1. Zr4In3 (space group P6/mmm): WC volume 21.7 Å3/atom
2. LiBaN (space group P42/mmc): r2SCAN volume 20.6 Å3/atom
3. Ruddlesden-Popper Ba<sub>2</sub>SnO<sub>4</sub> (space group I4/mmm, #139): rigid-ion Morse (force field) volume 16.4 Å3/atom [experimental value: volume = 16.17 Å³/atom (diffraction)]
4. W<sub>2</sub>GeSi<sub>3</sub> (space group Cm, #8): r2SCAN volume 13.8 Å3/atom
5. CaRh<sub>2</sub>Ge<sub>2</sub> (space group I4/mmm, #139): MACE-MPA-0 (machine-learned potential) volume 18.4 Å3/atom
6. BaAs2Te4 (space group R-3m): LDA volume 30.2 Å3/atom
7. Lu2O3 (space group R-3): PBEsol volume 14.2 Å3/atom [experimental value: Lu2O3 (I213): volume = 14.02 Å³/atom (diffraction)]
8. Zr<sub>6</sub>C<sub>5</sub> (space group C2/m, #12): r2SCAN volume 14.3 Å3/atom
9. CuScW<sub>2</sub>O<sub>8</sub> (space group C2/c, #15): HSE06 volume 11.6 Å3/atom
10. CdZn<sub>3</sub>Se<sub>4</sub> (space group P-43m, #215): MACE-MPA-0+D3(BJ) (machine-learned potential) volume 24.2 Å3/atom
11. Ag<sub>2</sub>In<sub>3</sub>Sn (space group Fmm2, #42): HSE06 volume 22.9 Å3/atom
12. 10H-SiC (space group P3m1, #156), -0.5% uniaxial strain along [0001]: r2SCAN volume 10.3 Å3/atom [experimental value: unstrained SiC (P3m1): volume = 10.34 Å³/atom (diffraction)]
13. HfTaC2 (space group R-3m): LDA volume 11.3 Å3/atom
14. LiZnPO<sub>4</sub> (space group I-4, #82): PBEsol volume 11.8 Å3/atom [experimental value: LiZnPO4 (Cc): volume = 11.97 Å³/atom (diffraction)]
15. CsCuC<sub>2</sub> (space group P4/mmm, #123): LDA volume 26.3 Å3/atom
16. FeTe (space group P6<sub>3</sub>/mmc, #194): MACE-MPA-0 (machine-learned potential) volume 18.5 Å3/atom [experimental value: volume = 17.67 Å³/atom (diffraction)]
17. KLiSeO<sub>4</sub> (space group F-43m, #216): MACE-MPA-0+D3(BJ) (machine-learned potential) volume 18.8 Å3/atom
18. CoN (space group F-43m), -4.5% uniaxial strain along [110]: optB88-vdW volume 9.5 Å3/atom
19. Mg<sub>5</sub>Ti<sub>3</sub> (space group I4/mmm, #139): r2SCAN volume 19.7 Å3/atom
20. CsPbBr<sub>3</sub> (space group Cmcm, #63), +3.6% biaxial strain in the (010) plane: PET-MAD-S 1.6 (machine-learned potential) volume 39.2 Å3/atom [experimental value: unstrained CsPbBr3 (Pnma): volume = 39.66 Å³/atom (293 K, diffraction)]
21. Ba<sub>2</sub>IrO<sub>4</sub> (space group I4/mmm, #139), -1.5% uniaxial strain along [110]: LDA volume 14.6 Å3/atom
22. W5Al (space group Cmmm): PET-OMat-S (machine-learned potential) volume 16.0 Å3/atom
23. Na<sub>2</sub>HgCl<sub>2</sub>Br<sub>2</sub> (space group C2, #5): r2SCAN volume 28.6 Å3/atom
24. Ta<sub>2</sub>Ru<sub>3</sub>C<sub>2</sub>N<sub>3</sub> (space group P3m1, #156): SevenNet-l3i5 (machine-learned potential) volume 11.6 Å3/atom
25. CdZn3Te4 (space group P3m1): PBEsol volume 29.4 Å3/atom
26. CoAg<sub>2</sub>SnTe<sub>4</sub> (space group I-42m, #121): SevenNet-l3i5 (machine-learned potential) (remark: not the ground state) volume 31.4 Å3/atom
27. Pb<sub>2</sub>MgSnTe<sub>4</sub> (space group R3m, #160), -2% biaxial strain in the (11-20) plane: HSE06 volume 31.1 Å3/atom
28. Ca<sub>6</sub>SiGeO<sub>2</sub> (space group Imm2, #44), at 2 GPa: vdW-DF3-opt1 volume 19.7 Å3/atom
29. FeCoNi2 (space group P4/mmm), +2% biaxial strain in the (001) plane: HSE06 volume 11.6 Å3/atom
30. ZrV4W (space group F-43m): LDA volume 14.5 Å3/atom
31. MgZn<sub>2</sub>O<sub>3</sub> (space group I-4m2, #119), at 6 GPa: AM05 volume 11.5 Å3/atom
32. Sr2ZrSnO6 (space group C2/m): r2SCAN+D3(BJ)-ATM volume 13.5 Å3/atom